DFT results

| compound | space group | system | method | remark | result | lab value |
|---|---|---|---|---|---|---|
| Li2MnSe4Zr | P2/m | spins antiparallel between neighbouring (010) planes | SOGGA | - | calculated band gap 0.00 eV | - |
| ScP (scandium phosphide) | Fm-3m | lattice fixed to that of GaP | TPSS | - | DOS within ~0.2 eV of E_F 0.125 states/eV per atom | - |
| ordered Hf0.75Zr0.25Ru | C2/m | - | BEEF-vdW | - | DOS within ~0.4 eV of E_F 0.313 states/eV per atom | - |
| BRh6Sc2 | Fm-3m | - | PBEsol | - | atomic volume 13.8 Å³ per atom | - |
| Al4Mo3W2 | P-3m1 | - | WC | - | DOS within ~0.2 eV of E_F 0.902 states/eV per atom | - |
| L21 Co2FeGa | - | at 4.5 GPa | BEEF-vdW | - | calculated band gap 0.00 eV | Co2FeGa (Fm-3m) at ambient pressure: band gap = 0 eV (metallic, no gap) |
| Al2Au2Y | I4/mmm | - | GAM | doubtful: it relaxed to a cell whose proportions differ from the given one's by over 8%; without LO-TO splitting | highest Γ-point phonon frequency 341 cm^-1 | - |
| AuH6LiRb2 | I4/mmm | - | PBEsol | - | directionally averaged hole effective mass (harmonic mean) 0.765 m_e | - |
| MnSe3Ta | P21/m | - | PBEsol+DMFT | - | largest lasting magnetic moment of any d shell in the paramagnetic regime 3.797 μ_B; maximum instantaneous local moment of a d shell 3.931 μ_B | - |
| LaScCu2O4 | P-3m1 | - | PBEsol | - | frequency of the lowest Γ-point optical mode (negative values denote imaginary frequencies) 35.68 cm^-1 | - |
| inverse perovskite InNSc3 | - | at 1.5 GPa | LDA | - | DOS within ~0.2 eV of E_F 0.472 states/eV per atom | - |
| Ba4SiSn8TlZn6 | I-42m | - | PET-OMat-S (machine-learned potential) | - | atomic volume 27.5 Å³ per atom | - |
| Rn | P63/mmc | - | HSE06+D3 | - | average electron effective mass 0.37 m_e | - |
| Sc6Bi4SeS | C2 | - | WC | - | calculated band gap 0.00 eV | - |
| Ba5Bi2O2 | P4/mmm | - | r2SCAN | - | average electron effective mass 0.22 m_e | - |
| BeOsSi | I4mm | - | PBEsol | - | Θ_D (elastic) 623.1 K | - |